Calculated properties

| Formula | Symmetry | Method | Remark | Result | observed |
|---|---|---|---|---|---|
| CuCdSe2O6 | P2_1/c | revTPSS | in its own antiferromagnetic order | net moment 0.00 μB/atom | - |
| foordite tin niobate | - | vdW-DF-cx | - | volume 12.9 Å³/atom | volume = 12.87 Å³/atom (diffraction) |
| Mo4Y2O15 | P2_1/c | PBE0 | - | theoretical band gap 5.72 eV | optical gap = 3.5 eV (roughly, from a Tauc plot for an indirect gap, at an unstated temperature, by diffuse reflectance, on a powder) |
| orthorhombic lithium tetrahydridoborate | - | vdW-DF3-opt2 | - | theoretical band gap 6.79 eV | - |